Computed values

HISS gives copper aluminum oxide (CuAlO2) (I-42d, #122) a volume of 10.9 Å³/atom. In experiments on CuAlO2 (R-3m), the volume is 10.04 Å³/atom (diffraction).
SOGGA11 gives Cu4As (I4/m) (remark: without LO-TO splitting) a highest zone-center phonon frequency of 195 cm-1.
DFT-LDA predicts that TiSe (P63/mmc) has a lowest optical phonon at the zone centre (negative if imaginary) of 177.9 cm⁻¹.
DFT (PBEsol) predicts that CuScGeS4 (I-4, #82) has a density of 3.343 g/cm³, a mean distance to the nearest neighbour of 2.270 Å, a lattice constant a of 5.535 Å, a lattice constant c of 10.03 Å and a mean distance from the Sc site to its 4 nearest neighbours of 2.450 Å.